- MoSSe, 2D sheet, biaxial strain ε∥ = +1%: LDA calculated band-gap energy 1.34 eV
- MgPbO2 (P4/nmm, No. 129), -0.8% uniaxial strain parallel to [001]: PBEsol calculated band-gap energy 1.77 eV
- tausonite (SrTiO3): PBE+U calculated band-gap energy 2.14 eV; vs experiment: band gap 3.2 eV (298 K)
- Fe2PtNi (P3m1, No. 156): LDA calculated band-gap energy 0.00 eV
- zincblende AlP (F-43m, No. 216), +1% equibiaxial strain in (110): r2SCAN calculated band-gap energy 1.82 eV; vs experiment: unstrained AlP (F-43m): band gap 2.43 eV
- La2ScAlO6 (R-3), on the lattice of Y2ScAlO6: PBEsol calculated band-gap energy 4.45 eV
- In2GaAs2Sb (P3m1): HSE06 calculated band-gap energy 0.00 eV
- Si3Ge3N8 (R3): PBEsol calculated band-gap energy 3.04 eV
- NbSiC2 (Pm, No. 6): PBE calculated band-gap energy 0.00 eV
- YTaO4 (P21, No. 4), +1% equibiaxial strain in (010): HSE06@PBE calculated band-gap energy 5.11 eV; vs experiment: unstrained YTaO4 (phase not stated): optical gap 5.0 eV (luminescence excitation spectrum)
- wurtzite InP (P63mc), +4.5% uniaxial strain along [0001], other dimensions held: revPBE (remark: doubtful: the gap is so narrow that the bands may be crossed or inverted) calculated band-gap energy 0.10 eV; vs experiment: InP (P63mc): band gap 1.42 eV (nanostructure, 300 K, photoluminescence)
- Zr3TiO8 (I-42m), -0.75% biaxial strain in the (001) plane: PBE calculated band-gap energy 3.44 eV
- GeTeSe4 (Cmmm, No. 65), at a pressure of 6 GPa: LDA calculated band-gap energy 0.00 eV
- InGaAlN3 (Cm), -1.5% biaxial strain in the (001) plane, other dimensions held: PBE0@PBE calculated band-gap energy 3.26 eV
- CrSBr (Pmmn, No. 59): B3LYP calculated band-gap energy 2.10 eV; vs experiment: optical gap 1.34 eV (295 K, exciton resonance from polarised reflectance)
- NdMnO3 (Pm-3m, No. 221): r2SCAN+rVV10 (remark: not the ground state) calculated band-gap energy 0.00 eV